First-principles data

Crystal	Space group	Method	Result	observed
orthorhombic cobalt nickel gallium germanide CoNi$_{2}$Ga$_{2}$Ge	Cmmm	r²SCAN	density 7.81 g/cm³; energy relative to competing phases 50 meV/atom; cohesive energy (E$_{coh}$) 4.19 eV atom⁻¹; density of states at the Fermi energy 0.41 per eV per atom	-
rhombohedral potassium bismuth telluride KBiTe$_{2}$	R$\bar{3}$m	rev-vdW-DF2	E$_{form}$ -0.62 eV atom⁻¹	-
cubic NbPtSn intermetallic	F$\bar{4}$3m	r²SCAN	magnetization M 0.33 μ_B/atom	-
V$_{2}$GaN MAX phase	-	r²SCAN	magnetization M 0.00 μ_B/atom	-
GaAsO4	I-42m	r²SCAN	volume per atom 12.5 A^3/atom	GaAsO4 (P3121): volume 13.61 Å³/atom (173 K, diffraction)
orthorhombic cadmium thorium selenide CdThSe$_{3}$	Cmcm	r2SCAN, of the electrons alone	refractive index (RI) 2.982; birefringence magnitude 0.150	-
hexagonal KW$_{3}$O$_{9}$	P6/mmm	r2SCAN+rVV10	magnetization M 0.00 μ_B/atom	-
hexagonal YbAg$_{5}$ intermetallic	P6$_{3}$mc	r²SCAN	magnetization M 0.00 μ_B/atom	-